{"formula": "Ge26RbTe27", "sg": "Fm-3m", "case": "spin-paired calculation", "xc": "HSEsol", "density ρ [g/cm^3]": 6.35}
{"formula": "B6NbSc2 (11-21)", "sg": "P6/mmm", "xc": "r2SCAN", "specific surface energy [J m-2]": 2.84}
{"formula": "hexagonal close-packed Zr (11-22)", "xc": "r2SCAN", "WF [eV]": 3.54, "measured": "Zr (P63/mmc): work function = 4.05 eV (thermionic)"}
{"formula": "Ac3Ga4Pt4", "sg": "Immm", "xc": "r2SCAN", "density ρ [g/cm^3]": 11.47, "E_compound − E_competing phases [meV atom⁻¹]": -10, "atomisation energy per atom [eV atom⁻¹]": 5.13, "density of states at the Fermi level [per eV per atom]": 0.56}
{"formula": "In3AlP4", "sg": "P-43m", "xc": "r²SCANh", "calculated E_g^dir [eV]": 2.21, "density ρ [g/cm^3]": 4.26, "E_compound − E_competing phases [meV atom⁻¹]": 10, "measured": "In3AlP4 (alloy, P63mc): band gap = 2.05 eV (nanostructure, 300 K, cathodoluminescence)"}
{"formula": "PrS2Tl", "sg": "R-3m", "xc": "r2SCAN", "formation enthalpy [eV atom⁻¹]": -1.67}
{"formula": "CoGeHo", "sg": "Pnma", "xc": "r2SCAN", "remark": "4f moments left out", "magnetic moment [μB per atom]": 0.00, "measured": "saturation moment per atom = 2.833 μB (polycrystal, 5 K, SQUID magnetization at 5 T)"}
{"formula": "In2O7V2 (11-1)", "sg": "C2/m", "xc": "r²SCAN+U+rVV10", "specific surface energy [J m-2]": 1.21}